InAlN2 (P3m1), +0.8% uniaxial strain along [1-100] by TASK -> computed smallest direct gap 1.907 eV [expt.: Al0.5In0.5N (alloy, wurtzite, P63mc): optical gap 2.56 eV (film, sputtered on sapphire, degenerate n-type 10^20-10^21 cm-3, Burstein-Moss shifted)]
ordered FrTlI$_{1.5}$Br$_{0.5}$ (Pm), uniaxial strain ∥ [001]: +2%, transverse dimensions constant by LC-ωPBE -> computed smallest direct gap 8.447 eV
Ca$_{4}$Po$_{3}$Te (Pm-3m) by DD-r2SCANH -> computed smallest direct gap 2.627 eV
Al$_{2}$BAs$_{2}$Sb (Imm2) by HSE06 -> computed smallest direct gap 2.115 eV
BaPdO3 (P63mc), -2.4% uniaxial strain along [11-20] by GW (G₀W₀@HSE06) -> computed smallest direct gap 4.088 eV
monoclinic gallium(III) sulfide (Cc), -1% uniaxial deformation along [010] by PBEsol -> computed smallest direct gap 1.757 eV [expt.: unstrained Ga2S3 (monoclinic, Cc): band gap 3.05 eV (single crystal, 300 K, thermoreflectance)]
InAl3P2As2 (Pmm2), on the lattice of GaAl3P2As2 by SCAN+rVV10 -> computed smallest direct gap 1.532 eV
NaTaF6 (Fm-3m) by N12-SX -> computed smallest direct gap 8.821 eV